| Formula | Space group | System | Theory | Result | observed |
|---|---|---|---|---|---|
| 1T-titanium diselenide | P-3m1 | at 1.5 GPa | r2SCAN+rVV10 | cell volume per atom 21.2 Å³ per atom | TiSe2 (P-3m1) at ambient pressure: volume 21.80 Å³/atom (diffraction) |
| CsCl-type nickel monosilicide | - | - | PW91 | density of states N(E) averaged over approximately EF ± 0.2 eV 0.328 states/eV per atom | - |